Calculated properties

PBE run on Ba₂WTeO₈ [I4̄] finished: calculated band gap = 3.2 eV
LDA run on Cu2ZnSnSe4 [I-42m], -3% uniaxial strain along [001] finished: calculated band gap = 0.0 eV [experiment: unstrained Cu2ZnSnSe4 (tetragonal, I-4): band gap = 1.0 eV]
GFN1-xTB (tight binding) run on anatase titania [I4₁/amd], (100) biaxial strain, ε = -0.8% finished: calculated band gap = 1.7 eV [experiment: unstrained TiO2 (anatase, I41/amd): band gap = 3.29 eV (powder, 300 K, UV-VIS-NIR reflection spectroscopy)]
HSE06@PBE run on Mg₃Cd₄SeTe₆ [Cm], +2% biaxial strain in (001), no Poisson relaxation finished: calculated band gap = 1.9 eV
GW (G0W0 from PBE) run on Al₃PAs₂ [P3m1], (0001) biaxial strain, ε = +2.4% finished: calculated band gap = 1.9 eV
PBEsol run on BaSrHfZrO₆ [P4/nmm] finished: calculated band gap = 3.4 eV
rSCAN run on Li3Ag3Sn2 [R3m], +0.5% uniaxial strain along [1-100] finished: calculated band gap = 0.0 eV
GW (G0W0 from PBEsol) run on VCoSi [F4̄3m], (001) biaxial strain, ε = -1% finished: calculated band gap = 0.8 eV
r2SCAN run on K₃NaTe₂O₆ [P3̄] finished: calculated band gap = 3.9 eV
GFN1-xTB (tight binding) run on Ag₃CuI₄ [P4̄3m], +2.4% biaxial strain in (110), no Poisson relaxation finished: calculated band gap = 2.6 eV
PBEsol run on WMo6 [Fmmm], +1.5% biaxial strain in the (001) plane finished: calculated band gap = 0.0 eV
HSE06@PBE run on SiGe [Cm], uniaxial strain ε = +0.8% along [010] finished: calculated band gap = 1.0 eV [experiment: Si0.5Ge0.5 (alloy, amorphous): optical gap = 1.43 eV (film, hydrogenated a-Si,Ge:H, about 50 at.% Ge, magnetron sputtered, Tauc plot)]
r2SCAN run on B₆N₅P [Cm], (010) biaxial strain, ε = -2% finished: calculated band gap = 1.9 eV
HSE03 run on HfTi3O8 [P2/c], P2/c order with 25% unlike pairs finished: calculated band gap = 3.7 eV
r²SCAN0 run on Sc3GaN4 [Cmmm] finished: calculated band gap = 2.6 eV
PBE run on Ni₂SSe [P6̄m2], at 1.5 GPa finished: calculated band gap = 0.0 eV
HSE06@PBE run on corundum-type gallium(III) oxide, at 1.5 GPa finished: calculated band gap = 4.5 eV [experiment: Ga2O3 (α, corundum, R-3c) at ambient pressure: band gap = 5.1 eV]
PBE run on aluminum nitride [P6̄m2] (remark: doubtful: the gap is so narrow that the bands may be crossed or inverted) finished: calculated band gap = 0.1 eV [experiment: AlN (hexagonal): band gap = 6.2 eV (300 K, direct)]
HSE06 run on chromium trichloride, nanosheet, isotropic in-plane strain of +3% finished: calculated band gap = 4.0 eV
r2SCAN run on Hf₄SO₇ [P1], uniaxial strain ε = +2% along [010] finished: calculated band gap = 3.7 eV
HSE06@PBE run on NaAuBr₂ [R3̄m], at 1 GPa finished: calculated band gap = 1.9 eV
PBE0@PBE run on MgZnO2 [R-3m], -4.5% biaxial strain in the (0001) plane finished: calculated band gap = 5.5 eV [experiment: Mg0.5Zn0.5O (alloy): band gap = 4.5 eV (film, metastable solid solution)]
PW91 run on Al2AgCuCl8 [P-4] finished: calculated band gap = 2.3 eV
HSE06@PBE run on γ-indium monoselenide finished: calculated band gap = 0.8 eV [experiment: band gap = 1.32 eV (rhombohedral, indirect)]